YCuMnGe$_{2}$ (I$\bar{4}$m2, no. 119)
functional: PET-OMat-S (machine-learned potential)
softest optical mode frequency at q = 0 (negative if unstable): 93.04 cm^-1

RbAg2AuS2 (C2/m), +1.6% biaxial strain in the (010) plane, other dimensions held
functional: optB88-vdW
remark: doubtful: it relaxed to a cell whose proportions differ from the given one's by over 8%
theoretical band gap: 1.72 eV

Ca3Zn2Ga (P4/mmm), -1% biaxial strain in the (100) plane
functional: PET-OMAD-S (machine-learned potential)
softest optical mode frequency at q = 0 (negative if unstable): 84.70 cm^-1

ordered Ta$_{0.5}$Nb$_{0.5}$VO$_{5}$ (Amm2, no. 38)
functional: TASK
remark: doubtful
harmonic average of the effective mass of holes over crystal directions: 1.638 m₀

WAgGa (P4/nmm, no. 129)
functional: vdW-DF2
theoretical band gap: 0.00 eV

Co2Zn2Ge (P-3m1), -2.4% uniaxial strain along [11-20]
functional: HISS
mean atomic volume: 13.0 Å3/atom

InSiTe$_{2}$S (C2, no. 5)
functional: r2SCAN+D3(BJ)
ΔE$_{f}$: -0.46 eV per atom

CdBiP (C2, no. 5)
functional: GGA-PBEsol
ΔE$_{f}$: 0.06 eV per atom

orthorhombic antimony triselenide, ε_[001] = +2%, uniaxial
functional: HSE06+D3
theoretical minimum vertical band gap: 1.564 eV
strain energy: 0.960 meV per atom
tension-positive uniaxial stress: 0.557 GPa
expt.: unstrained Sb2Se3 (orthorhombic, Pnma): smallest direct gap 1.17 eV (298 K)

hexagonal perovskite Ba$_{5}$Ta$_{4}$O$_{15}$, ε_[1$\bar{1}$00] = +1.6%, uniaxial
functional: r²SCAN
mean atomic volume: 14.5 Å3/atom
expt.: unstrained Ba5Ta4O15 (P-3m1): volume 14.29 Å³/atom (298 K, diffraction)

ZnGa$_{2}$SSe$_{3}$ (P1, no. 1)
functional: GGA-PBEsol
Debye temperature from elastic constants: 273.2 K

CuGaSiSe$_{4}$ (I$\bar{4}$, no. 82)
functional: DFT-LDA
conduction-band effective mass: 0.16 m₀

Zr$_{3}$AuAl$_{3}$Si$_{2}$ (P$\bar{6}$2m, no. 189)
functional: GGA-PBEsol
mean atomic volume: 17.1 Å3/atom

NaLiSrSiO$_{4}$ (I$\bar{4}$, no. 82)
functional: GGA-PBEsol
theoretical band gap: 4.58 eV

Cu$_{2}$CdSnSe$_{3}$Te (Cm, no. 8)
functional: PET-OMAD-S+D3(BJ) (machine-learned potential)
bulk modulus K: 63 GPa

Sc2InN3 (P2/m)
functional: GGA-PBEsol
remark: without LO-TO splitting
top zone-centre optical mode: 624 cm^-1